Computed values

Formula, Symmetry, Case, Functional, Remark, Mean atomic volume [Å3/atom], experiment
BiFe2CoO6, P2_1/c, -, PBE+U, -, 12.2, -
ordered AlP0.5As0.5, R3m, at 0.5 GPa, GFN1-xTB (tight binding), -, 21.3, -
InB5N6, Cm, -, r2SCAN, -, 7.9, -
ZnSO4 (zinc sulfate), I-4, -, MACE-MPA-0 (machine-learned potential), -, 16.2, ZnSO4 (Pnma): volume = 11.48 Å³/atom (diffraction)
Fe2Pt3Mn3, P4mm, -, PBEsol, doubtful, 12.6, -
ordered AlSb0.75As0.25, Amm2, +1.6% isotropic strain within the (001) plane, PBEsol, -, 27.9, -
MnZn5O6, P3m1, -, rigid-ion Morse (force field), -, 12.0, -
HfGe3O8, C2/m, -, PBE, -, 10.5, -
VAsO5 (vanadyl arsenate), P-1, +2% isotropic strain within the (001) plane, MACE-MPA-0+D3(BJ) (machine-learned potential), -, 16.2, "unstrained VAsO5 (P21/c): volume = 11.92 Å³/atom (298 K, diffraction)"
Sn2SSe, Pmn21, at 6 GPa, rVV10, -, 24.0, -
NaH (sodium hydride), Fm-3m, -1% isotropic strain within the (001) plane, PBEsol, -, 13.6, unstrained NaH (Fm-3m): volume = 14.53 Å³/atom (diffraction)
hexagonal tungsten carbide, -, +3% isotropic strain within the (0001) plane, PBE, -, 11.1, unstrained WC (P-6m2): volume = 10.38 Å³/atom (diffraction)
β-tin silicon, I4_1/amd, [110] axis strained uniaxially by +2.4%, RPBE, -, 15.7, "unstrained Si (Fd-3m): volume = 20.02 Å³/atom (298 K, diffraction)"
CrFeNi2, P4mm, -, MEAM (force field), -, 11.5, -
Eu3GaO, Pm-3m, [111] axis strained uniaxially by +3%, SevenNet-0 (machine-learned potential), -, 24.7, -
cubic perovskite cesium lead iodide, -, -, PET-OMAD-S+D3(BJ) (machine-learned potential), -, 46.4, "CsPbI3 (Pnma): volume = 44.39 Å³/atom (293 K, diffraction)"